Simulation summary

Compound, Symmetry, System, Functional, Remark, Top optical phonon [cm-1], observed
tetragonal Co8TaW3, P-4m2, -, GGA-PBEsol, without LO-TO splitting, 416, -
C4H3Cl2NS, P21/c, at 3 GPa, HSE06+D3(BJ), without LO-TO splitting, 3290, -
rhombohedral ordered In0.25Ga0.75Ni, R-3m, -, MACE-MPA-0 (machine-learned potential), without LO-TO splitting, 226, -
tetragonal AgAs2In3S2, P-4m2, -, BEEF-vdW, without LO-TO splitting, 264, -
Pt4NiCu5, P4/mmm, -, PET-OMat-S (machine-learned potential), without LO-TO splitting, 251, -
monoclinic Al2INaS3, Cm, -, PET-OMat-S (machine-learned potential), without LO-TO splitting, 468, -
tetragonal Ga4InLiSe8, P-42m, -, GGA-PBEsol, without LO-TO splitting, 365, -
trigonal IO6ScSi, P312, -, MACE-MPA-0 (machine-learned potential), without LO-TO splitting, 689, -
monoclinic Zn3N2 (zinc nitride), C2/m, -, MACE-MPA-0 (machine-learned potential), without LO-TO splitting, 518, -
orthorhombic Co3Zn, Imm2, -, MACE-MPA-0 (machine-learned potential), without LO-TO splitting, 274, -
monoclinic MgPb2SSeTe, Cm, -, MACE-MPA-0 (machine-learned potential), without LO-TO splitting, 248, -
CdTi2C, R-3m, -, PET-OMat-S (machine-learned potential), without LO-TO splitting, 636, -
C7H7ClO4, P-1, at 2 GPa, PET-MAD-S 1.6+D3(BJ) (machine-learned potential), without LO-TO splitting, 3577, -
Ce2ZnNiN, P4/mmm, -, GGA-PBEsol, without LO-TO splitting, 593, -
rhombohedral BaH4Ti, R-3m, -, MACE-MPA-0 (machine-learned potential), without LO-TO splitting, 1497, -
orthorhombic Mn4O9P2, Pnma, -, r2SCAN meta-GGA, without LO-TO splitting, 1157, -
Pd4Ag2ZnGa, P4/mmm, -, PET-MAD-S 1.6 (machine-learned potential), without LO-TO splitting, 225, -
monoclinic C3H6N2S, P21/c, -, rVV10, "doubtful: the cells may differ in a second way, such as a distortion that only some of them made, so their differences needn't come from the stated change; without LO-TO splitting", 3421, -
tetragonal MnSe4TeZn4, I-4, -, PET-OMat-S (machine-learned potential), without LO-TO splitting, 210, -
tetragonal MnNb7, I4/mmm, -, PET-OMat-S (machine-learned potential), without LO-TO splitting, 233, -
orthorhombic Li2PtSr, Cmcm, -, HSE06 hybrid DFT, without LO-TO splitting, 380, -
monoclinic C5H8F4N2O, C2/c, -, r2SCAN+rVV10, without LO-TO splitting, 3107, -
tetragonal ordered Cd0.8Hg0.2O, I4/m, -, MACE-MPA-0 (machine-learned potential), without LO-TO splitting, 348, -
rock-salt NaCl, Fm-3m, -, GGA-PBEsol, without LO-TO splitting, 167, "NaCl (Fm-3m): highest zone-centre phonon 164 cm⁻¹ (film, far-infrared transmission)"
Na2PbGe2Te4, C2/m, -, SevenNet-0 (machine-learned potential), without LO-TO splitting, 146, -
RbK7O4, Imm2, -, MACE-MPA-0 (machine-learned potential), without LO-TO splitting, 285, -
NaBaCdBi, F-43m, -, GGA-PBEsol, without LO-TO splitting, 122, -
triclinic C6H4ClNO2, P1, at 6 gigapascals, rVV10, without LO-TO splitting, 3189, -
rhombohedral LuN3W, R3c, -, PET-OMat-S (machine-learned potential), without LO-TO splitting, 932, -
tetragonal Ir3La2PdSi4, P-4m2, -, r2SCAN meta-GGA, without LO-TO splitting, 340, -
tetragonal CuNi2Sn, P4/mmm, -, PET-OMat-S (machine-learned potential), without LO-TO splitting, 234, -
C6H10N2O4, Ibam, at 3 GPa, HSE06+D3(BJ), without LO-TO splitting, 3294, -